Computed values

crystal	symmetry	case	theory	remark	computed electronic band gap [eV]	observed
lanthanum cobalt manganese oxide	Fm-3m	-	DFT-PBE	-	0.00	-
FeNiB	Ima2	+1.2% biaxial strain in the (001) plane	DFT-PBEsol	-	0.00	-
C5 Ta3 V1 W1	Imm2	+2% isotropic strain within the (001) plane	DFT-PBEsol	-	0.00	-
C2 Cs2 Pt1	P-3m1	-	DFT-r2SCAN	-	1.35	-
h-MgO	P63/mmc	-1.6% biaxial strain in the (11-20) plane	GW (G0W0@PBE)	-	5.60	unstrained MgO (Fm-3m): band gap = 7.7 eV (approximate)
Nb1 O8 Ru3	Cmmm	-4.5% uniaxial deformation along [100], cell otherwise fixed	revPBE	-	0.00	-
Ni2PI	P-6m2	-	vdW-DF-cx	-	0.00	-
Al1 Ga1 In2 O6	R3	under 2.5 GPa	DFT-PBE	-	2.06	-
Al1 Bi2 O6 Sc1	P4/mmm	-	HSEsol	-	1.88	-
Al2 Lu1 O6 Y1	P-3m1	-	HSE06@PBE	-	5.41	-
ZrTiS4	P-3m1	-	DFT-HSE06	doubtful: the step to a band edge, which was taken from another method's bands, may not hold here	0.77	-
O9 Pb3 Ti1 Zr2	Cm	+2.25% axial strain in the [001] direction	HSEsol	-	3.99	-
Ca1 O6 Sc2 Ti1	Imm2	-	DFT-PBEsol	-	2.80	-
ε-indium(II) selenide	P-6m2	-	GW (G0W0@PBEsol)	-	0.77	band gap = 1.31 eV (4 K, near-band-edge photoluminescence peak)
Ca3SiSe	P3m1	-	GW (G0W0@PBE)	-	1.64	-
phenacite-type trigermanium tetranitride	-	-	DFT-PBE	-	1.82	-
Ga4 N3 Sb1	P3m1	under 2 GPa	DFT-r2SCAN	-	0.00	-
Pd1 Ru1	Pm-3m	-	DFT-PBEsol	-	0.00	-
thortveitite-type In2Ge2O7	C2/m	-1.5% uniaxial strain along [001]	HSE06@PBE	-	3.78	unstrained In2Ge2O7 (C2/m): band gap = 4.43 eV
Al1 Hg1 In1	F-43m	-	DFT-PBE	-	0.00	-
Al2 As2 Ga2 P1 Sb1	Aem2	-	PBE0@PBE	-	2.04	-
tungsten diphosphide	Cmc2_1	+2.4% axial strain in the [100] direction	PW91	-	0.00	unstrained WP2 (Cmc21): band gap = 0 eV (a metal, no gap)
Pb2Sn2TeSSe2	P4/mmm	-	DFT-r2SCAN	-	0.00	-
S3 Ta1 Tl1	Pnma	+1.5% axial strain in the [100] direction	PBE0@PBE	-	1.95	unstrained S3 Ta1 Tl1 (chain structure of edge-sharing double octahedra, Pnma): band gap = 0.78 eV (powder, optical measurement)